{"formula": "tetragonal intermetallic TiTaRu₂", "sg": "P4/mmm", "xc": "PBEsol", "bulk modulus [GPa]": 252}
{"formula": "tetragonal nickel monoaluminide", "sg": "P4/mmm", "case": "on the lattice of TiAl", "xc": "PET-OMat-S (machine-learned potential)", "bulk modulus [GPa]": 35, "measured": "unstrained NiAl (Pm-3m): bulk modulus = 158 GPa"}
{"formula": "Ag2ZnSnS4", "sg": "Pmn21", "xc": "PET-MAD-S 1.6 (machine-learned potential)", "bulk modulus [GPa]": 57}
{"formula": "monoclinic intermetallic TaTiAl₆", "sg": "C2/m", "xc": "PET-MAD-S 1.6 (machine-learned potential)", "bulk modulus [GPa]": 111}
{"formula": "rock-salt carborundum", "sg": "Fm3̄m", "xc": "PBE", "bulk modulus [GPa]": 247, "measured": "SiC (zinc-blende (B3, 3C), F-43m): bulk modulus = 228 GPa (powder, 300 K, in situ synchrotron XRD)"}
{"formula": "NaLiTa2O6", "sg": "R3", "xc": "SevenNet-l3i5 (machine-learned potential)", "bulk modulus [GPa]": 104}
{"formula": "trigonal PbGeCO", "sg": "P3m1", "xc": "MACE-MPA-0+D3(BJ) (machine-learned potential)", "bulk modulus [GPa]": 100}
{"formula": "VO2", "sg": "I4/mmm", "xc": "PBE", "bulk modulus [GPa]": 80, "measured": "VO2 (monoclinic M1, P21/c): bulk modulus = 213 GPa (300 K, high-pressure powder XRD)"}